DFT results

At the PBE+D3(BJ) level, TeSe5 (C2, #5) (C2-ordered, unlike-pair fraction 17%) shows a density of 5.647 g/cm³, a mean distance to the nearest neighbour of 2.500 Å, a lattice constant a of 14.19 Å, a lattice constant b of 8.229 Å, a lattice constant c of 5.263 Å and a β of the conventional cell of 90.35 °.

At the DFT (PBEsol) level, LiSbTe2 (R-3m, #166) shows a density of 5.823 g/cm³, a mean distance to the nearest neighbour of 2.994 Å, a lattice constant a of 4.273 Å, a lattice constant c of 20.77 Å and a mean distance from the Li site to its 6 nearest neighbours of 2.974 Å.

At the r2SCAN meta-GGA level, ordered Ba0.5Sr0.5TiO3 (Fm-3m, #225) (P = 20 GPa) shows a density of 6.124 g/cm³, a mean distance to the nearest neighbour of 2.077 Å and a mean distance from the Ti site to its 6 nearest neighbours of 1.918 Å.

At the DFT (PBEsol) level, WC (P6_3mc, #186) shows a density of 13.07 g/cm³, a mean distance to the nearest neighbour of 1.989 Å, a lattice constant a of 3.114 Å, a lattice constant c of 11.85 Å and a mean distance from the W site to its 4 nearest neighbours of 2.031 Å. When WC (hexagonal, P-6m2) is measured, the density is 15.6 g/cm³.

According to PBE+D3(BJ), InBP2 (P3m1, #156) has a density of 4.942 g/cm³, a mean distance to the nearest neighbour of 2.288 Å, a lattice constant a of 3.277 Å, a lattice constant c of 20.33 Å and a mean distance from the In site to its first shell of neighbours of 2.717 Å.

At the DFT (PBEsol) level, TaVO5 (Pm, #6) shows a density of 6.013 g/cm³, a mean distance to the nearest neighbour of 1.817 Å, a lattice constant a of 3.786 Å, a lattice constant b of 3.631 Å, a lattice constant c of 6.405 Å and a β of the conventional cell of 102.0 °.

At the DFT (PBEsol) level, Ca2SrP2O8 (R-3m, #166) shows a density of 3.906 g/cm³, a mean distance to the nearest neighbour of 1.740 Å, a lattice constant a of 5.271 Å, a lattice constant c of 18.96 Å and a mean distance from the Ca site to its 10 nearest neighbours of 2.591 Å.

At the PBE+D3(BJ) level, WTiSSe3 (P3m1, #156) shows a density of 7.024 g/cm³, a mean distance to the nearest neighbour of 2.499 Å, a lattice constant a of 3.314 Å, a lattice constant c of 12.45 Å and a mean distance from the Ti site to its 6 nearest neighbours of 2.528 Å.

According to PBE+D3(BJ), Se (R-3m, #166) (P = 1 GPa) has a density of 6.120 g/cm³, a mean distance to the nearest neighbour of 2.777 Å and a shortest distance from Se to another atom of 2.777 Å. In experiments on Se (hexagonal (metallic), P3121) at ambient pressure, the density is 4.79 g/cm³.

At the DFT (PBEsol) level, Fe2Pt3MnNi2 (Pmm2, #25) (remark: not the ground state) shows a density of 14.06 g/cm³, a mean distance to the nearest neighbour of 2.572 Å, a lattice constant a of 3.650 Å, a lattice constant b of 3.738 Å, a lattice constant c of 7.527 Å and a mean distance from the Mn site to its 12 nearest neighbours of 2.647 Å.

At the DFT (PBE) level, Co2HfWO8 (Amm2) (remark: not the ground state) shows a density of 6.015 g/cm³, a mean distance to the nearest neighbour of 1.832 Å, a lattice constant a of 6.621 Å, a lattice constant b of 5.932 Å, a lattice constant c of 8.549 Å and a mean distance from the Hf site to its 4 nearest neighbours of 1.962 Å.

According to DFT (PBEsol), ordered SrZr0.5Hf0.5O3 (P4/mcc, #124) has a density of 6.592 g/cm³, a mean distance to the nearest neighbour of 2.180 Å, a lattice constant a of 5.730 Å and a lattice constant c of 8.301 Å.

At the r2SCAN meta-GGA level, BaMgSe2O7 (Ama2, #40) shows a density of 4.973 g/cm³, a mean distance to the nearest neighbour of 1.850 Å, a lattice constant a of 5.341 Å, a lattice constant b of 14.91 Å, a lattice constant c of 7.238 Å and a mean distance from the Se site to its first shell of neighbours of 1.815 Å.

According to DFT (PBE), bcc Ag has a density of 9.947 g/cm³, a mean distance to the nearest neighbour of 2.860 Å, a lattice constant a of 3.302 Å and a mean distance from the Ag site to its 8 nearest neighbours of 2.860 Å. In the lab, Ag (cubic close-packed, Fm-3m) shows a density of 10.5 g/cm³.

At the rev-vdW-DF2 level, WTeO6 (Pmmn, #59) shows a density of 6.931 g/cm³, a mean distance to the nearest neighbour of 1.867 Å, a lattice constant a of 3.776 Å, a lattice constant b of 3.798 Å, a lattice constant c of 13.61 Å and a mean distance from the W site to its 5 nearest neighbours of 1.892 Å.

At the DFT (PBE) level, ScN (P6_3/mmc, #194) (relaxed from P63/mmc) shows a density of 4.224 g/cm³, a mean distance to the nearest neighbour of 2.265 Å, a lattice constant a of 3.134 Å, a lattice constant c of 5.451 Å and a shortest distance from Sc to another atom of 2.265 Å. In the lab, ScN (B1, Fm-3m) shows a density of 4.21 g/cm³.

At the r2SCAN+D3(BJ) level, Ag2Bi2SO3 (Imm2, #44) shows a density of 8.157 g/cm³, a mean distance to the nearest neighbour of 2.258 Å, a lattice constant a of 4.458 Å, a lattice constant b of 5.424 Å, a lattice constant c of 12.02 Å and a mean distance from the Ag site to its first shell of neighbours of 2.489 Å.

At the DFT (PBEsol) level, CoMn (P-6m2, #187) shows a density of 9.429 g/cm³, a mean distance to the nearest neighbour of 2.405 Å, a lattice constant a of 2.437 Å, a lattice constant c of 3.900 Å and a mean distance from the Mn site to its 12 nearest neighbours of 2.421 Å.

According to DFT (PBEsol), CoPdNi2 (I-4m2) has a density of 10.19 g/cm³, a mean distance to the nearest neighbour of 2.528 Å, a lattice constant a of 3.575 Å, a lattice constant c of 7.212 Å and a mean distance from the Co site to its 12 nearest neighbours of 2.535 Å.

According to DFT (PBEsol), In2Ga2P3As (Cm) has a density of 4.793 g/cm³, a mean distance to the nearest neighbour of 2.417 Å, a lattice constant a of 13.39 Å, a lattice constant b of 4.020 Å, a lattice constant c of 7.013 Å and a β of the conventional cell of 99.89 °.

According to DFT (PBE), L10 CoPt (P4/mmm, #123) has a density of 15.63 g/cm³, a mean distance to the nearest neighbour of 2.663 Å, a lattice constant a of 2.691 Å, a lattice constant c of 3.726 Å and a shortest distance from Pt to another atom of 2.663 Å. When CoPt (P4/mmm) is measured, a = 2.691, c = 3.684 Å (diffraction). When CoPt (phase not stated) is measured, the density is 15.74 g/cm³ (annealed, partially ordered).

According to DFT (PBEsol), CoPd (Cmmm, #65) has a density of 10.84 g/cm³, a mean distance to the nearest neighbour of 2.521 Å, a lattice constant a of 5.248 Å, a lattice constant b of 10.51 Å, a lattice constant c of 3.673 Å and a mean distance from the Pd site to its 12 nearest neighbours of 2.636 Å.

According to DFT (PBEsol), Sn2SbVO6 (Pmm2, #25) has a density of 5.947 g/cm³, a mean distance to the nearest neighbour of 1.976 Å, a lattice constant a of 3.834 Å, a lattice constant b of 5.629 Å, a lattice constant c of 6.548 Å and a mean distance from the V site to its 4 nearest neighbours of 1.857 Å.

According to r2SCAN+rVV10, SnGe2Sb2S6 (R3m) has a density of 4.507 g/cm³, a mean distance to the nearest neighbour of 2.605 Å, a lattice constant a of 3.784 Å, a lattice constant c of 62.38 Å and a mean distance from the S site to its first shell of neighbours of 2.857 Å.

At the DFT (PBEsol) level, Li2AuIn (F-43m, #216) shows a density of 8.125 g/cm³, a mean distance to the nearest neighbour of 2.786 Å, a lattice constant a of 6.433 Å and a mean distance from the Au site to its 8 nearest neighbours of 2.786 Å. Experiment gives it a = 6.466 Å (diffraction).

At the DFT (PBE) level, CoNbSi2 (Pmmm, #47) shows a density of 6.463 g/cm³, a mean distance to the nearest neighbour of 2.560 Å, a lattice constant a of 3.508 Å, a lattice constant b of 3.729 Å, a lattice constant c of 4.086 Å and a mean distance from the Nb site to its 12 nearest neighbours of 2.673 Å.

According to DFT (PBE), FeCoSi4 (Imma) has a density of 4.861 g/cm³, a mean distance to the nearest neighbour of 2.325 Å, a lattice constant a of 7.599 Å, a lattice constant b of 10.76 Å and a lattice constant c of 7.595 Å.

According to DFT (PBEsol), Pd4Co2Si3 (Amm2) (spins alternating (010) planes) has a density of 9.037 g/cm³ and a mean distance to the nearest neighbour of 2.337 Å.

According to DFT (PBEsol), ZrTa2N3 (P-3m1) has a density of 12.62 g/cm³, a mean distance to the nearest neighbour of 2.196 Å, a lattice constant a of 3.131 Å, a lattice constant c of 7.669 Å and a mean distance from the Ta site to its 6 nearest neighbours of 2.186 Å.

According to DFT (PBEsol), Co5C8 (F-43m, #216) has a density of 4.640 g/cm³, a mean distance to the nearest neighbour of 1.783 Å, a lattice constant a of 8.239 Å and a mean distance from the C site to its first shell of neighbours of 1.777 Å.

According to rev-vdW-DF2, Pb2SbTaO6 (Pmm2) has a density of 8.297 g/cm³, a mean distance to the nearest neighbour of 2.068 Å, a lattice constant a of 3.961 Å, a lattice constant b of 8.037 Å, a lattice constant c of 5.112 Å and a mean distance from the Sb site to its 5 nearest neighbours of 2.217 Å.

According to DFT (PBE), FeIrPdNi (Pmmm, #47) has a density of 12.84 g/cm³, a mean distance to the nearest neighbour of 2.620 Å, a lattice constant a of 3.594 Å, a lattice constant b of 3.814 Å, a lattice constant c of 3.900 Å and a mean distance from the Ir site to its 12 nearest neighbours of 2.666 Å.